1. Ta8AsS (space group Pmma), no spin: r2SCAN mass density 14.39 g/cm^3, energy of cohesion 7.28 eV per atom, DOS at the Fermi level 0.665 per eV per atom
2. Rh$_2$(SO$_4$)$_3$ (space group R-3, no. 148), (01-12) facet: HSE06, with the vacuum from r²SCAN+rVV10 HSE06-calculated ionization energy (IE) 9.16 eV, depth of the HSE06 conduction band edge below the vacuum level at the most stable surface 5.50 eV
3. cubic Na$_2$WO$_4$, $\mathrm{H_{i}}$: r²SCAN, against HSE06's band edges donor energy level below the bottom of the conduction band 2.52 eV, acceptor ionization energy ΔE$_A$ from the valence band edge 4.24 eV, trap depth of the deepest defect level, relative to the nearest band edge 2.52 eV, defect formation energy of the +1 hydrogen interstitial at the valence band edge with respect to gaseous H$_2$ -1.85 eV
4. Ba$_4$Mg$_2$Cd$_2$SbAs$_3$F$_4$ (space group Cmm2, no. 35): HSE06 theoretical band gap E$_g$ 1.87 eV
5. UNi$_2$P$_2$ (space group I4/mmm, no. 139), spin polarization neglected: r2SCAN mean atomic volume 13.8 A^3/atom
6. Bi$_2$WO$_6$ (space group P2/c, no. 13): r2SCAN magnetic moment per atom 0.00 μ_B/atom
7. ZnBeS$_2$ (space group Pmc2$_1$, no. 26): r²SCAN, without spin-orbit coupling, over all directions CBM effective mass 0.43 m₀
8. Bi2AuTe5 (space group R-3m): r²SCAN+rVV10 E$_f$ -0.11 eV per atom
9. K2Sn2O3 (space group I213): HSE06 with spin-orbit coupling minimum direct gap minus fundamental gap from HSE06 with spin-orbit coupling 0.02 eV, E$_g$(HSE06) − E$_g$(HSE06+SOC) 0.11 eV
10. RuSiAsP (space group Pnma): r2SCAN mass density 5.93 g/cm^3, energy of cohesion 4.68 eV per atom
11. Cs2Ba3Mo3Re2O20 (space group I-4): r2SCAN bulk modulus B 35 GPa
12. Sc$_5$O$_6$ (space group C2/m, no. 12): r2SCAN elongation of the equilibrium crystal habit 1.05, equilibrium morphology flatness 1, Wulff area fraction of the main facet family 43 %, Wulff-averaged surface energy 1.24 J/m2, nanoparticle formation energy (size 5 nm) -3.308 eV per atom, sphericity of the equilibrium crystal shape 0.91
13. Bi$_2$Mg$_5$NiO$_9$ (space group Aem2, no. 39): PBE0 theoretical band gap E$_g$ 3.19 eV
14. RbNa$_2$Th$_6$Mg$_8$P$_8$N$_6$H (space group I4/mmm, no. 139): HSE06 theoretical band gap E$_g$ 1.91 eV
15. Ti$_5$V$_4$C$_6$ (space group C2/m, no. 12), (13-2) facet: r2SCAN specific surface energy 2.26 J/m2
16. alpha-LaS$_2$: r²SCAN+rVV10 mean atomic volume 23.0 A^3/atom [expt.: LaS2 (Pnma): volume 22.93 Å³/atom (diffraction)]
17. PdW$_2$N$_3$ (space group P-6m2, no. 187): PBEsol magnetic moment per atom 0.00 μ_B/atom
18. RbAgHfSeS$_2$ (space group P2$_1$/m, no. 11): r2SCAN bulk modulus B 35 GPa
19. Lu$_7$BiO$_{12}$ (space group C2/c, no. 15): r2SCAN magnetic moment per atom 0.00 μ_B/atom
20. Sc$_2$Zr$_2$C$_3$ (space group C2/m, no. 12): r2SCAN modulus of rigidity 110 GPa, elastic modulus (E) 264 GPa
21. orthorhombic KNbO$_3$: HSE06 theoretical minimum direct energy gap 4.36 eV, theoretical SOC-corrected band gap 3.42 eV
22. CrRh$_2$Se$_4$ (space group C2/m, no. 12): r2SCAN theoretical band gap E$_g$ 0.00 eV
23. Ca$_6$VMo$_5$O$_{24}$ (space group P-1, no. 2): r²SCAN+U E$_f$ -2.63 eV per atom
24. Li$_2$AgAs (space group Cmcm, no. 63), (100) facet: r²SCAN+rVV10 specific surface energy 0.62 J/m2
25. HfNiPd (space group P4/nmm): r2SCAN mean atomic volume 15.4 A^3/atom
26. LiAg3Se2 (space group P21): r²SCAN+rVV10 mass density 7.18 g/cm^3, energy of cohesion 3.17 eV per atom, DOS at the Fermi level 0.005 per eV per atom
27. luzonite-type InGa$_3$P$_4$: HSE06 E$_f$ -0.45 eV per atom
28. Li$_4$Zn$_5$Ga$_2$SiAs$_8$ (space group P-42m, no. 111): r2SCAN bulk modulus B 64 GPa
29. Cs$_2$CoO$_4$ (space group Pnma, no. 62): r2SCAN magnetic moment per atom 0.00 μ_B/atom
30. Mn$_4$Co$_5$Ga (space group P4/mmm, no. 123): r2SCAN bulk modulus B 191 GPa
31. TlCd$_3$O(OH)$_4$F$_3$ (space group P2$_1$, no. 4), (100) facet: r²SCAN+rVV10 (remark: about 1.0 eV less on a face of like energy) depth of the valence band maximum below the vacuum level in semilocal DFT 7.27 eV, EA (semi-local DFT) 5.62 eV
32. Co15V(TeO3)8F16 (space group P1): r²SCAN+U E$_f$ -1.72 eV per atom